Pr3Fe5O12 garnet: calculated and measured properties

Volume: measured: 12.71 Å³/atom (293 K, diffraction); 12.59 Å³/atom (298 K, diffraction) | calculated: r2SCAN+U 12.81 Å³/atom